First-principles data

Crystal  Symmetry  Case  experimental value  Functional  Volume [Å³ per atom]
Mg2Au2Ga  Immm  -  -  PBEsol  18.6
La2Co2Ge  R-3m  -  -  LDA  22.8
delafossite silver aluminum oxide  R-3m  -1.5% strain applied along the [11-20] axis  unstrained AgAlO2 (P63/mmc): volume = 11.09 Å³/atom (diffraction)  PBEsol  10.8
thiourea phase I (CH4N2S)  -  -  -  r2SCAN+D3(BJ)-ATM  10.7